Computed values

Task: estimate the DFT (r2SCAN) result for V4MoRu3 [Pmmm].
Answer: free-carrier plasma energy without interband screening 4.83 eV, minimum principal-axis bare plasma energy ħω_p,min 4.14 eV, position of the lowest plasmon resonance 11.04 eV, total solar absorptance of an opaque surface 36 %, luminous transmittance T_lum for a 10 nm thin film 10 % and spectral width of the hyperbolic regime 0.00 eV

Q: What does DFT (r2SCAN) give for LaPdPO [No. 129]?
A: The Fermi-level density of states is 0.34 per eV per atom.

Q: What does DFT (r2SCAN) give for SrRuZnGa2 [No. 123]?
A: The number of electrons in occupied 4p states per Ga atom is 2.3 and the centre of gravity of the occupied Ga 4p states with respect to the Fermi energy is -2.84 eV.

Q: What does r2SCAN+rVV10 give for LiTl2ScCl6 [No. 225]?
A: The minimum scandium–chlorine bond distance d_min is 2.47 angstrom, the minimum lithium–chlorine bond distance d_min is 2.50 angstrom and the minimum thallium–chlorine bond distance d_min is 3.51 angstrom.

Q: What does DFT (r2SCAN) give for MoCoSi [P21/m]?
A: The mean Bader effective charge Q_B of Mo is 0.60 e, the mean Bader effective charge Q_B of Co is -0.45 e and the mean Bader effective charge Q_B of Si is -0.15 e.

Task: estimate the DFT (r2SCAN) result for ZrTiAl [No. 63].
Answer: size of the Ti NMR quadrupolar coupling C_Q 7.99 MHz, Ti NQR frequency ν_NQR (highest line) 1.69 MHz, V_zz(Al) 1.34 ×10²¹ V/m², EFG asymmetry parameter η at the Al site 0.28, size of the Al NMR quadrupolar coupling C_Q 4.76 MHz and Al NQR frequency ν_NQR (highest line) 1.41 MHz

Task: estimate the DFT (r2SCAN) result for Ba6Pd5O15 [No. 5].
Answer: formation energy per atom -1.80 eV atom⁻¹

Task: estimate the DFT (r2SCAN) result for PtAu2Sn8 [No. 12].
Answer: reflectance at 450 nm 76 %, reflectance at 550 nm 76 %, reflectance at 633 nm 77 % and reflectance at 650 nm 77 %

Q: What does hybrid DFT (HSE06) give for CuGaTeSe [No. 24]?
A: The calculated energy band gap is 1.23 eV.
When CuGaTeSe (I-42d) is measured, the band gap is 1.4 eV (film, optical transmittance and reflectance).

Task: estimate the hybrid DFT (HSE06) result for Ba6BiSb2P [No. 14].
Answer: calculated minimum direct band gap 1.20 eV, calculated electronic band gap E_g with SOC included 0.92 eV and calculated spin-orbit-corrected direct band-gap energy 0.98 eV

Task: estimate the r2SCAN+U result for chromium niobate [No. 13].
Answer: energy offset ΔE to the next same-spin valence band 0.12 eV

Task: estimate the DFT (r2SCAN) result for PbInO(AsO4) [C2/c].
Answer: electron effective mass m* 1.20 mₑ